DFT results

Formula & Symmetry & Case & observed & Theory & Volume per atom [Å³ per atom] \\
\hline
fcc Ca & Fm-3m & - & volume = 43.93 Å³/atom (298 K, diffraction) & DFT (PBEsol) & 40.7 \\
Mn2CoNiSb2 & R3m & - & - & DFT (PBE) & 16.7 \\
monoclinic HfO$_{6}$SiSn & P2, no. 3 & pressure: 3 GPa & - & SevenNet-l3i5 (machine-learned potential) & 19.6 \\
La2Ni2I & P-6m2 & -1.5% biaxial strain in the (11-20) plane & - & DFT (PBE) & 26.4 \\
cubic Cr$_{4}$CuFeS$_{8}$ & F-43m, no. 216 & - & volume = 17.36 Å³/atom (diffraction) & SevenNet-l3i5 (machine-learned potential) & 16.8 \\
rhombohedral CNZr$_{2}$ & R-3m, no. 166 & +2% equibiaxial strain in (0001) & - & PET-OMat-S (machine-learned potential) & 13.0 \\
NaNbOH3 & P-1 & at 6 GPa & - & PET-MAD-S 1.6 (machine-learned potential) & 9.6 \\
hexagonal lithium iodide (LiI) & P6$_{3}$mc, no. 186 & - & LiI (Fm-3m): volume = 27.00 Å³/atom (diffraction) & DFT (r2SCAN) & 33.3 \\
tetragonal Bi$_{2}$GeTe$_{4}$ & I-4m2, no. 119 & - & Bi2GeTe4 (R-3m): volume = 29.61 Å³/atom (diffraction) & DFT-LDA & 32.1 \\
trigonal AlAs$_{6}$Ga$_{5}$ & P3m1, no. 156 & - & - & DFT (PBEsol) & 22.7 \\
anatase TiO2 & I41/amd & -1% biaxial strain in the (110) plane & unstrained TiO2 (I41/amd): volume = 11.36 Å³/atom (diffraction) & RPBE & 11.8 \\
1T-zirconium diselenide & - & - & - & rVV10 & 26.0 \\
FePt4Co3 & P-4m2 & -0.75% biaxial strain in the (001) plane & - & EAM (force field) & 12.8 \\
cubic potassium cadmium fluoride & Pm-3m, no. 221 & - & KCdF3 (Pnma): volume = 16.13 Å³/atom (diffraction) & PET-OMat-S (machine-learned potential) & 17.8 \\
orthorhombic AgCuHgI$_{4}$ & P222, no. 16 & +2.4% equibiaxial strain in (100) & - & PBE+D3 & 36.0 \\
cubic rubidium aluminate (RbAlO$_{2}$) & Fd-3m, no. 227 & +1.6% equibiaxial strain in (001) & unstrained RbAlO2 (Fd-3m): volume = 15.47 Å³/atom (diffraction) & DFT (PBEsol) & 16.4 \\